Q: What does PET-OMat-S (machine-learned potential) give for Cu5FBr4 (I4/mmm) (at 3 GPa)?
A: The volume is 18.1 Å3/atom.

Task: estimate the PBE result for ZnCaF2I2 (No. 166).
Answer: volume 34.8 Å3/atom

Q: What does r²SCAN give for Te2SO9 (No. 65) (at 8 gigapascals)?
A: The volume is 12.2 Å3/atom.

Q: What does PBEsol give for ZrHf3O8 (No. 111) ((001) plane strained biaxially by +1%)?
A: The volume is 11.0 Å3/atom.

Q: What does PBEsol give for Ag4NaP2 (No. 166)?
A: The volume is 18.5 Å3/atom.

Task: estimate the LDA result for Hf2W2SeSTe6 (No. 6).
Answer: volume 24.7 Å3/atom

Task: estimate the LDA result for Mo4SeTe7 (P3m1).
Answer: volume 23.8 Å3/atom

As measured, VC (Fm-3m) has a volume of 9.14 Å³/atom (diffraction).
Q: What does GFN1-xTB (tight binding) give for rock salt vanadium(IV) carbide?
A: The volume is 8.8 Å3/atom.

Task: estimate the PBE result for NiPtGeSi (No. 31) (uniaxial [010] strain of +1%).
Answer: volume 14.7 Å3/atom

Task: estimate the PBE result for AsTaO4 (Cmmm).
Answer: volume 12.5 Å3/atom

Task: estimate the r²SCAN result for Si3C (No. 115).
Answer: volume 14.7 Å3/atom

Q: What does RPBE give for C3Si (No. 115) ((001) plane strained biaxially by +2%)?
A: The volume is 8.5 Å3/atom.